DFT results

With GW (G₀W₀@PBE), we obtain for CaF6Ni (space group R-3, No. 148) a computed lowest direct band-gap energy E_dir of 4.687 eV.

Calculations on BaH6IrLi (space group F-43m, No. 216) with DD-RSH-CAM yield a computed lowest direct band-gap energy E_dir of 5.972 eV.

Calculations on Se6TeZn7 (space group R3m, No. 160) with LDA yield a computed lowest direct band-gap energy E_dir of 0.235 eV.

With LC-ωPBE, we obtain for Cd3S3TeZn (space group R3m, No. 160) a computed lowest direct band-gap energy E_dir of 6.486 eV, a G_H of 22.20 GPa, an isotropic Young's modulus in the Voigt–Reuss–Hill (VRH) scheme of 59.99 GPa, a c11 of 100.8 GPa, a c12 of 49.86 GPa and a c13 of 47.89 GPa.

With evGW0@r2SCAN, we obtain for MgCdHgZnS4 (space group Pm) a computed lowest direct band-gap energy E_dir of 2.494 eV.

With GW (G₀W₀@HSE06), we obtain for RbLiCdS2 (space group I-4m2) a computed lowest direct band-gap energy E_dir of 3.748 eV.

With DD-r2SCANH, we obtain for Cs4Cu4SeTe3 (space group Cm, No. 8) (-3% uniaxial strain along [100]) a computed lowest direct band-gap energy E_dir of 3.378 eV.

Calculations on K2YSbTe4 (space group P2/m) with revPBE0 yield a computed lowest direct band-gap energy E_dir of 2.466 eV.

With PBEsol, we obtain for Al2InP3 (space group I-4m2, No. 119) a computed lowest direct band-gap energy E_dir of 1.677 eV.

Calculations on CdMg5O6 (space group P-3m1, No. 164) with HSE06 yield a computed lowest direct band-gap energy E_dir of 4.123 eV.

Calculations on As4Ga2SiZn (space group I-42m, No. 121) (-1% biaxial strain in the (100) plane) with HISS yield a computed lowest direct band-gap energy E_dir of 2.080 eV, a strain energy of 1.933 meV per atom and an average in-plane stress (tensile positive) of -1.438 GPa.

With LDA, we obtain for BLaN2 (space group R-3m, No. 166) a computed lowest direct band-gap energy E_dir of 3.064 eV.

Calculations on MgMoSe4 (space group C2/c, No. 15) (+3% biaxial strain in the (010) plane) with rVV10 (remark: doubtful: the gap is so narrow that the bands may be crossed or inverted) yield a computed lowest direct band-gap energy E_dir of 0.172 eV.

With TM, we obtain for N4Sc2SnZn (space group I-4, No. 82) a computed lowest direct band-gap energy E_dir of 2.521 eV.

With DD-r2SCANH, we obtain for Br2ClK3 (space group Cmcm, No. 63) a computed lowest direct band-gap energy E_dir of 7.859 eV.

With HSE06, we obtain for AgAsIn2S2 (space group I-4m2, No. 119) a computed lowest direct band-gap energy E_dir of 0.816 eV.

Calculations on vacancy-ordered double perovskite Br6Cs2Te with HSE06@PBE yield a computed lowest direct band-gap energy E_dir of 2.936 eV.

Calculations on KRbSSe (space group P3m1, No. 156) (on the lattice of CsKSeS) with r2SCAN yield a computed lowest direct band-gap energy E_dir of 1.520 eV.

In the lab, unstrained BaO (NaCl type, Fm-3m) shows a smallest direct gap of 3.98 eV (single crystal, 2 K, direct gap at X point). Calculations on B1 BaO (+1.5% shear strain between [001] and [110]) with PBEsol yield a computed lowest direct band-gap energy E_dir of 1.832 eV.

Calculations on La2O5Se (space group Aem2, No. 39) (at 4 GPa) with HSE06 yield a computed lowest direct band-gap energy E_dir of 4.649 eV.

In experiments on PbSe0.5Te0.5 (alloy, Fm-3m), the band gap is 0.3 eV (300 K, optical gap). Calculations on Pb2SeTe (space group P-6m2) with HISS+SOC yield a computed lowest direct band-gap energy E_dir of 0.190 eV.

Calculations on TaRhPb (space group F-43m) (on the lattice of TaRhSn) with PBEsol0 yield a computed lowest direct band-gap energy E_dir of 2.864 eV.

With DD-RSH-CAM, we obtain for Br4K3Rb (space group Cmmm, No. 65) (on the lattice of K3RbCl4) a computed lowest direct band-gap energy E_dir of 7.971 eV.

Calculations on Cl6HgPt (space group C2/m, No. 12) (-3% uniaxial strain along [001]) with RS-DDH yield a computed lowest direct band-gap energy E_dir of 3.146 eV.

Calculations on LiYSe2 (space group I41/amd) with PBEsol yield a computed lowest direct band-gap energy E_dir of 1.403 eV.

Calculations on C2F6O3 (space group P-1, No. 2) (at 6 GPa) with r2SCAN+D3(BJ) yield a computed lowest direct band-gap energy E_dir of 5.592 eV.

With r2SCAN0+SOC, we obtain for Al5In2Sb7 (space group R3m, No. 160) a computed lowest direct band-gap energy E_dir of 1.885 eV.

With rVV10, we obtain for S (space group Cmme) (remark: doubtful: it relaxed to a cell whose proportions differ from the given one's by over 8%) a computed lowest direct band-gap energy E_dir of 0.676 eV.

Calculations on AsGa2In2P3 (space group P3m1, No. 156) with CAM-B3LYP yield a computed lowest direct band-gap energy E_dir of 3.344 eV.

With DD-RSH-CAM, we obtain for Cl6KPb2Tl (space group R3, No. 146) (+2% biaxial strain in the (10-10) plane) a computed lowest direct band-gap energy E_dir of 4.909 eV.

Calculations on ZrPt2S2Se4 (space group Cm) with DD-RSH-CAM yield a computed lowest direct band-gap energy E_dir of 1.373 eV.

With PBEsol, we obtain for NbO10P2Sb (space group P4mm, No. 99) (+0.8% biaxial strain in the (001) plane) a computed lowest direct band-gap energy E_dir of 1.238 eV.